Computed values

Within r2SCAN, YZn3P3 (P63/mmc) is found to have a conduction-band effective mass of 0.53 m_e.
Within r2SCAN, osmium diselenide (Pa-3) is found to have a small-sphere absorption in water over the 400–700 nm range of 4.9 μm²/μm³ and a small-sphere absorption in water over the 700–1350 nm range of 0.39 μm²/μm³.
Rb2HCl (R-3m) was studied in r2SCAN+rVV10, where its m_h (∥ ab) equals 5.1 m_e.
Yb(H2PO2)3 (C2/m) was studied in r2SCAN+rVV10 shifted to the HSE06 gap, where its 589 nm refractive index along an indicatrix axis inclined at 10° to a equals 1.53, its refractive index at 589 nm for light polarized nearly perpendicular to the ab plane equals 1.56 and its refractive index at 589 nm for light polarized along b equals 1.57.
SrScMg4 (F-43m) was studied in r2SCAN, where its Drude plasma energy ħΩ_p equals 3.56 eV, its Fermi-surface rms average of v_F equals 4.35 ×10⁵ m/s and its interconnect figure of merit ρλ equals 17.5 ×10⁻¹⁶ Ω m².
W2MoMnB4 (Pmm2) was studied in r2SCAN, where its mean imaginary part of the interband dielectric function from 800 to 2500 nm equals 44.
Within r2SCAN+rVV10, Sr3GeS4 (Pmmm) is found to have a Ge 4s orbital occupancy per atom of 1.9, a DOS-weighted average of E − E_VBM over occupied Ge 4s states of -6.29 eV, a Ge 4p orbital occupancy per atom of 1.7, a S 3p orbital occupancy per atom of 5.2 and a DOS-weighted average of E − E_VBM over occupied S 3p states of -1.71 eV.
Within r2SCAN+rVV10, C12H16N2NiO8 (P-1) is found to have a V/N of 8 A^3/atom. As measured, it has a volume of 8.76 Å³/atom (123 K, diffraction).